Simulation summary

Ta2TiMo9 [Immm] was studied in DFT-PBEsol, where its polycrystalline longitudinal sound velocity equals 5.985 km/s, its aggregate shear-wave velocity VS equals 3.145 km/s and its Debye temperature derived from elastic moduli equals 418.8 K.
Within DFT-r2SCAN, monoclinic aluminium niobate is found to have an arithmetic mean of the Voigt and Reuss shear moduli of 83.42 GPa, a Young's modulus (Voigt–Reuss–Hill average) of 218.9 GPa, a Hill-averaged Poisson ratio of 0.312, a polycrystalline longitudinal sound velocity of 8.394 km/s, an aggregate shear-wave velocity VS of 4.387 km/s and a Debye temperature derived from elastic moduli of 642.9 K.
Cd4ZnSTe4 [R3m] (-0.5% biaxial strain in the (11-20) plane) was studied in PET-MAD-S 1.6 (machine-learned potential) (remark: without LO-TO splitting), where its highest Γ-point phonon frequency equals 270 cm⁻¹.
L21 MnCo2Sn was studied in PET-OMat-S (machine-learned potential) (remark: without LO-TO splitting), where its highest Γ-point phonon frequency equals 241 cm⁻¹.
Within DFT-HSE06, Cu3InGa2Te6 [Cm] is found to have a ΔEf of -0.36 eV/atom.
BaLaAgS3 [Cmcm] was studied in DFT-PBEsol, where its B0 equals 50 GPa.
Cr2MoSi [Ama2] was studied in DFT-HSE06, where its computed bandgap equals 0.00 eV.
Within r2SCAN+rVV10, SnC2N2S2 [P-1] is found to have a lowest q = 0 optical phonon frequency ν_opt (minus sign if imaginary) of 41.02 cm⁻¹.
magnesium telluride (MgTe) [R3m] (under an applied pressure of 1.5 GPa) was studied in PET-OMat-S (machine-learned potential), where its κl,avg (300 K) equals 7.147 W/m·K, its phonon thermal conductivity perpendicular to the c-axis at 300 K equals 7.165 W/m·K, its lattice thermal conductivity parallel to c (300 K) equals 7.111 W/m·K and its average κL at 300 K (isotopically pure) equals 7.345 W/m·K.
CuNb2Sb3 [P-4m2] (uniaxial strain ε = +0.75% along [001]) was studied in DFT-HSE06, where its electronic density of states near the Fermi level (within about 0.2 eV) equals 0.445 states/eV per atom, its energy difference ΔE with respect to the unstrained lattice equals 0.922 meV per atom and its σ (uniaxial, tension positive) equals 1.548 GPa.
Within r2SCAN+D3(BJ)-ATM, AuInPd2 [P4mm] is found to have an electronic density of states near the Fermi level (within about 0.2 eV) of 0.327 states/eV per atom.
Within r2SCAN+D3(BJ), W2S3Te [P3m1] (+2% uniaxial strain along [11-20], other dimensions held) (remark: without LO-TO splitting) is found to have a highest Γ-point phonon frequency of 421 cm⁻¹.
BeCdZn2Te4 [Cm] was studied in DFT-HSE06, where its computed bandgap equals 2.27 eV.
Within DFT-PBEsol, Ta3B2S [P63/mmc] (remark: without LO-TO splitting) is found to have a highest Γ-point phonon frequency of 678 cm⁻¹.
Within DFT-HSE06, Zn2Sb [P6_3/mmc] (at the lattice parameters of Au2Sb) is found to have an electronic density of states near the Fermi level (within about 0.2 eV) of 0.408 states/eV per atom.
Ga2NSb [Cm] was studied in DFT-PBEsol, where its atomic volume equals 18.6 A^3/atom.
Within r2SCAN-L, Ca2N2F [C2/c] (biaxial ε∥ = -1%, (001) plane) is found to have an electronic density of states near the Fermi level (within about 0.2 eV) of 0.290 states/eV per atom.
Within MS0, HfTaMoRu [P4mm] is found to have an atomic volume of 16.5 A^3/atom.
Within AM05, VCoGe [P6_3/mmc] ((0001) plane strained biaxially by -2.4%, remaining dimensions unchanged) (remark: doubtful: the average over energy may be far from the value at the Fermi level itself, and can even change the other way) is found to have an electronic density of states near the Fermi level (within about 0.2 eV) of 1.004 states/eV per atom.
Within evGW0@r2SCAN, scheelite-type ScVO4 [I41/a] (-1.5% biaxial strain in the (001) plane) is found to have a computed direct gap Eg,dir of 4.630 eV. As measured, unstrained ScVO4 (I41/amd) has an optical gap of 3.49 eV (77 K, lowest band of the luminescence excitation spectrum).
Within HISS+SOC, Cd3HgZn2Te6 [P3m1] is found to have an atomic volume of 32.6 A^3/atom.
Ba2HfOS3 [Immm] was studied in PBEsol+U, where its CBM effective mass equals 0.56 m₀.
ScMnPb [P6_3/mmc] was studied in PBEsol+DMFT, where its maximum PM-phase persistent d-shell moment equals 3.237 Bohr magnetons and its largest equal-time local magnetic moment of any d shell equals 3.434 Bohr magnetons.
Rh6CuNiAl4 [I4/mmm] (-2.25% biaxial strain in the (100) plane) was studied in DFT-PBEsol, where its lowest q = 0 optical phonon frequency ν_opt (minus sign if imaginary) equals 53.49 cm⁻¹.